{"compound": "Cd3SSe2", "space_group": "Cc", "method": "optB88-vdW", "V/N [Å^3/atom]": 28.4}
{"compound": "ordered Cd0.2Hg0.8Se0.2Te0.8", "space_group": "R3m", "system": "under biaxial strain of +4.5% in the (11-20) plane", "method": "PBEsol", "remark": "without LO-TO splitting", "highest phonon wavenumber at q = 0 (without LO–TO splitting) [cm^-1]": 158}
{"compound": "scandium nitride Sc2N", "space_group": "P63mc", "method": "r2SCAN", "min. optical phonon freq. at Γ (imag. as negative) [cm^-1]": 57.63}
{"compound": "rhenium molybdenum boride ReMoB2", "space_group": "Amm2", "method": "HSEsol", "computed band gap [eV]": 0.00}
{"compound": "AgCd2AlO4", "space_group": "I-42m", "method": "r2SCAN", "ΔEf [eV per atom]": -1.63}
{"compound": "titanium rhodium nickel boride TiRh2NiB", "space_group": "P4/mmm", "method": "HSE06", "polycrystalline shear wave velocity [km/s]": 3.016, "Debye temperature from elastic wave velocities [K]": 433.6}
{"compound": "ordered Sr2ZnSb0.5As0.5Bi", "space_group": "Cm", "method": "PET-OMAD-S (machine-learned potential)", "ΔEf [eV per atom]": -0.79}
{"compound": "Sn4PbS2Se3", "space_group": "Imm2", "system": "at 1 gigapascals", "method": "r2SCAN", "remark": "without LO-TO splitting", "highest phonon wavenumber at q = 0 (without LO–TO splitting) [cm^-1]": 205}
{"compound": "SrGeF", "space_group": "R-3m", "method": "SOGGA11", "remark": "doubtful: it relaxed to a cell whose proportions differ from the given one's by over 8%", "min. optical phonon freq. at Γ (imag. as negative) [cm^-1]": 68.61}
{"compound": "ZrNiCu intermetallic", "space_group": "I4mm", "system": "using the TiNiCu cell parameters", "method": "r2SCAN", "average DOS within approximately ±0.2 eV of the Fermi level [states/eV per atom]": 0.401, "mean magnitude of the group velocity on the Fermi surface [10⁵ m/s]": 5.062}
{"compound": "lithium zirconium iridium germanide LiZrIrGe", "space_group": "F-43m", "method": "PBEsol", "bulk modulus K [GPa]": 162}
{"compound": "lithium mercury bismuth fluoride LiHgBiF6", "space_group": "P3", "system": "+1% strain along [0001], no Poisson relaxation", "method": "HISS", "computed band gap [eV]": 5.49}
{"compound": "Sr2SnS3Se", "space_group": "Ama2", "method": "r2SCAN", "remark": "without LO-TO splitting", "highest phonon wavenumber at q = 0 (without LO–TO splitting) [cm^-1]": 354}
{"compound": "1T-hafnium(IV) selenide", "system": "under uniaxial strain of +2% in the [0001] direction", "method": "M11-L", "computed band gap [eV]": 1.06, "measured": "unstrained HfSe2 (1T octahedral layered, P-3m1): band gap = 1.13 eV"}
{"compound": "barium gold indium germanide BaAuInGe2", "space_group": "I4mm", "method": "MACE-MPA-0 (machine-learned potential)", "GH [GPa]": 18.41, "VRH-averaged elastic modulus E [GPa]": 49.51, "elastic tensor component C11 [GPa]": 72.20, "elastic tensor component C12 [GPa]": 47.83, "elastic tensor component C13 [GPa]": 39.72, "elastic tensor component C33 [GPa]": 78.77}
{"compound": "NbVFe intermetallic", "space_group": "Imma", "system": "under biaxial strain of +1.2% in the (010) plane", "method": "MS0", "average DOS within approximately ±0.2 eV of the Fermi level [states/eV per atom]": 0.973}